gamma-indium(II) selenide, [11-20] axis strained by +1.6%, remaining dimensions unchanged
functional: HSE06+D3(BJ)-ATM
calculated E_g^dir: 0.879 eV
experiment: unstrained InSe (rhombohedral, R3m): smallest direct gap = 1.35 eV

cubic diamond (carbon), at a pressure of 9 GPa
functional: GW (G0W0 from PBE)
calculated E_g^dir: 7.418 eV
experiment: C (diamond, Fd-3m) at ambient pressure: smallest direct gap = 7.3 eV (Γ25'v to Γ15c)

Sr2HfSnO6 [P4/mmm]
functional: GGA-PBEsol
calculated E_g^dir: 3.073 eV

MgZn3S2Se2 [P3m1], at a pressure of 4 GPa
functional: HSE06@PBE
calculated E_g^dir: 3.105 eV

Zr2GeSiO8 [P3], +0.75% axial strain in the [11-20] direction
functional: PBE+SOC
calculated E_g^dir: 4.890 eV

GeSc2Se2Te2 [Imm2]
functional: DFT-LDA
calculated E_g^dir: 0.356 eV

Ga2PAs [P3m1]
functional: DFT-LDA
calculated E_g^dir: 0.847 eV
experiment: GaP0.5As0.5 (alloy, F-43m): smallest direct gap = 2.04 eV (polycrystal, 1e+17 carriers per cm³, 300 K, electroreflectance)

In2PAs [P3m1]
functional: PBEsol0
calculated E_g^dir: 1.331 eV

MoSn2 [P6_222]
functional: DFT-LDA
calculated E_g^dir: 0.295 eV

ZrSnHf2Si4O16 [Immm], ε_biax = -2.4% in the (001) plane
functional: HSE06@PBE
calculated E_g^dir: 4.213 eV

Mg2ZnO3 [P3m1]
functional: mBJ
calculated E_g^dir: 3.790 eV

Mo2SSe3, sheet, +0.8% biaxial strain in its plane
functional: GGA-PBEsol
calculated E_g^dir: 1.522 eV

rutile-type silicon(IV) oxide, at a pressure of 1.5 GPa
functional: HSE06@PBE
calculated E_g^dir: 7.242 eV
experiment: SiO2 (P42/mnm) at ambient pressure: optical gap = 8.75 eV (single crystal, 290 K, optical absorption threshold)

Sn2Ge3SiN8 [Cm], +2.4% uniaxial strain along [001], other dimensions held
functional: HSE06@PBE
calculated E_g^dir: 1.967 eV

SiGe9 [Imm2]
functional: HSEsol
calculated E_g^dir: 0.546 eV

MgZn5O6 [R3], ε_biax = +3% in the (10-10) plane
functional: PBEsol+D3(BJ)
calculated E_g^dir: 1.024 eV